At the r²SCAN level, LiNOSn [R3m, No. 160] shows a volume of 13.2 Å³ per atom. According to PET-MAD-S 1.6 (machine-learned potential), Pb2S2SnTe [P3m1, No. 156] has a volume of 28.7 Å³ per atom. According to PET-OMat-S (machine-learned potential), Mo2V3 [R-3m, No. 166] (at 12 GPa) has a volume of 13.6 Å³ per atom. At the r²SCAN level, Na2AsPS4 [P1] shows a volume of 23.4 Å³ per atom. According to SOGGA11-X, IrKS2 [R3m, No. 160] (-1.5% [0001] uniaxial strain) has a volume of 20.1 Å³ per atom. According to r2SCAN+SOC, Au3Ba4Cu [P-6m2, No. 187] has a volume of 40.0 Å³ per atom. At the LDA level, MgPbV [P4/nmm, No. 129] (at 4 GPa) shows a volume of 18.2 Å³ per atom. At the GGA-PBEsol level, Ga4HfW [F-43m, No. 216] shows a volume of 15.4 Å³ per atom. At the PET-MAD-S 1.6 (machine-learned potential) level, Cd2HgS4Zn [R3m, No. 160] shows a volume of 24.0 Å³ per atom. At the PET-OMat-S (machine-learned potential) level, AlBN2 [Pmc2_1, No. 26] shows a volume of 8.2 Å³ per atom. According to r2SCAN+D3(BJ), Cu2MgO4 [I4_1/a, No. 88] has a volume of 9.5 Å³ per atom. According to r²SCAN, AgAsCaSr [F-43m, No. 216] has a volume of 26.1 Å³ per atom. According to GGA-PBEsol, BiCsSTe [R3m, No. 160] has a volume of 34.3 Å³ per atom. According to GGA-PBEsol, Hg2MgSe2Te [Cmc2_1, No. 36] has a volume of 29.7 Å³ per atom. According to HSE, Cu3VZn2 [P4/mmm, No. 123] has a volume of 12.8 Å³ per atom. At the r²SCAN level, CaLi2Na2P2 [R-3m, No. 166] shows a volume of 19.5 Å³ per atom. According to r²SCAN, AuHfPt2 [P4/mmm, No. 123] has a volume of 16.8 Å³ per atom. At the r2SCAN+SOC level, orthorhombic cadmium stannate (biaxial ε∥ = -1.2%, (100) plane) shows a volume of 12.5 Å³ per atom. Measurements on unstrained Cd2SnO4 (Pbam) find a volume of 12.51 Å³/atom (diffraction). According to MACE-MPA-0 (machine-learned potential), FeTa5 [Cmmm, No. 65] has a volume of 16.9 Å³ per atom. According to GGA-PBEsol, TaTi2Al4 [I4/mmm] has a volume of 16.0 Å³ per atom. At the GGA-PBEsol level, AuGaMgY [F-43m, No. 216] shows a volume of 19.8 Å³ per atom. According to SOGGA, AgAlS2 (silver aluminum sulfide) [P3m1, No. 156] has a volume of 17.6 Å³ per atom. When AgAlS2 (P3m1) is measured, the volume is 18.14 Å³/atom (diffraction). At the r²SCAN level, InKS [Pnma, No. 62] shows a volume of 27.4 Å³ per atom. At the PET-MAD-S 1.6 (machine-learned potential) level, At3Ga2 [I4_1/amd, No. 141] (biaxial ε∥ = -1.5%, (110) plane) shows a volume of 37.2 Å³ per atom. According to r2SCAN+rVV10, hexagonal molybdenum ditelluride (biaxial ε∥ = -2%, (0001) plane) has a volume of 25.0 Å³ per atom. Experiment gives unstrained MoTe2 (P63/mmc) a volume of 24.96 Å³/atom (diffraction). At the r²SCAN level, Al2BiInP2 [Cm, No. 8] shows a volume of 25.4 Å³ per atom. According to r²SCAN, Ba3MgO4 [Pm-3m] has a volume of 19.2 Å³ per atom. According to GGA-PBEsol, Mg4SSe4Zn [R3m, No. 160] has a volume of 24.6 Å³ per atom. According to r2SCAN+D3(BJ), AgF2H [P6_3/mmc, No. 194] has a volume of 13.8 Å³ per atom. At the MS1 level, BeAg2GeS4 [I-42m] shows a volume of 19.9 Å³ per atom. At the HSE level, AgBiCd [C2/m, No. 12] shows a volume of 25.6 Å³ per atom. According to r²SCAN, Co4IrRh5 [Cmmm, No. 65] (remark: not the ground state; doubtful) has a volume of 13.0 Å³ per atom.